{"compound": "Zn2SSe", "space_group": "P-4m2", "system": "+1.6% biaxial strain in the (001) plane", "method": "Stillinger-Weber (force field)", "volume [Å³ per atom]": 21.6}
{"compound": "trigonal GaLiRbCsH6", "space_group": "P3m1", "method": "DFT-PBEsol", "volume [Å³ per atom]": 14.7}
{"compound": "KCo2As2", "space_group": "I4/mmm", "method": "SG4", "volume [Å³ per atom]": 18.6}
{"compound": "tetragonal AlAuMg4", "space_group": "I422", "method": "BLYP+SOC", "volume [Å³ per atom]": 21.2}
{"compound": "CdPbSe2", "space_group": "C2/m", "method": "rev-vdW-DF2", "volume [Å³ per atom]": 26.9}
{"compound": "3R-TaS2", "space_group": "R3m", "system": "under biaxial strain of -2% in the (0001) plane", "experiment": "unstrained TaS2 (Fmm2): volume = 35.06 Å³/atom (diffraction)", "method": "r2SCAN+rVV10", "volume [Å³ per atom]": 18.9}
{"compound": "rhombohedral AlB3As4", "space_group": "R3m", "method": "DFT (LDA)", "volume [Å³ per atom]": 15.4}
{"compound": "wurtzite CdS", "space_group": "P63mc", "system": "+0.5% biaxial strain in the (11-20) plane", "experiment": "unstrained CdS (P63mc): volume = 25.12 Å³/atom (diffraction)", "method": "DFT (r2SCAN)", "volume [Å³ per atom]": 25.6}
{"compound": "tetragonal ZnPd2V", "space_group": "P4/mmm", "method": "DFT (r2SCAN)", "volume [Å³ per atom]": 13.9}
{"compound": "orthorhombic ZnCdMg2Se4", "space_group": "Amm2", "method": "r2SCAN-L", "volume [Å³ per atom]": 25.9}
{"compound": "rhombohedral Cu2InBa", "space_group": "R3m", "method": "hybrid DFT (HSE06)", "volume [Å³ per atom]": 26.1}
{"compound": "In5NAs4", "space_group": "Imm2", "method": "r2SCAN+rVV10", "volume [Å³ per atom]": 25.0}
{"compound": "Heusler InCu2Y", "space_group": "Fm-3m", "experiment": "volume = 17.98 Å³/atom (diffraction)", "method": "DFT-PBEsol", "volume [Å³ per atom]": 17.5}
{"compound": "trigonal Al2BPAs2", "space_group": "P3m1", "system": "under biaxial strain of -1% in the (0001) plane", "method": "MACE-MPA-0 (machine-learned potential)", "volume [Å³ per atom]": 19.2}
{"compound": "Cs2PtF4Cl2", "space_group": "I4/mmm", "method": "DFT-PBEsol", "volume [Å³ per atom]": 22.8}
{"compound": "Mo2IrCuAl2", "space_group": "F222", "method": "hybrid DFT (HSE06)", "volume [Å³ per atom]": 14.7}
{"compound": "monoclinic AgHfSc", "space_group": "P21/m", "method": "DFT-PBEsol", "volume [Å³ per atom]": 20.0}
{"compound": "VO2(R)", "system": "at a pressure of 4.5 GPa", "experiment": "VO2 (P42/mnm) at ambient pressure: volume = 9.77 Å³/atom (diffraction)", "method": "hybrid DFT (HSE06)", "volume [Å³ per atom]": 9.6}
{"compound": "tetragonal Al2ZnSc3", "space_group": "P4/mmm", "method": "hybrid DFT (HSE06)", "volume [Å³ per atom]": 19.1}
{"compound": "tetragonal AlGa2PAs2", "space_group": "I-4m2", "system": "at a pressure of 1 GPa", "method": "DFT-PBEsol", "volume [Å³ per atom]": 21.6}
{"compound": "WNi2Pd2", "space_group": "Cm", "method": "rMS-RPBEl", "volume [Å³ per atom]": 13.1}
{"compound": "rhombohedral In2Zn2O5", "space_group": "R3m", "method": "DFT (r2SCAN)", "volume [Å³ per atom]": 12.9}
{"compound": "tetragonal HgAu2SiTe4", "space_group": "I-42m", "method": "hybrid DFT (HSE06)", "volume [Å³ per atom]": 30.9}
{"compound": "cubic CTe2", "space_group": "Pa-3", "method": "rev-vdW-DF2", "volume [Å³ per atom]": 35.7}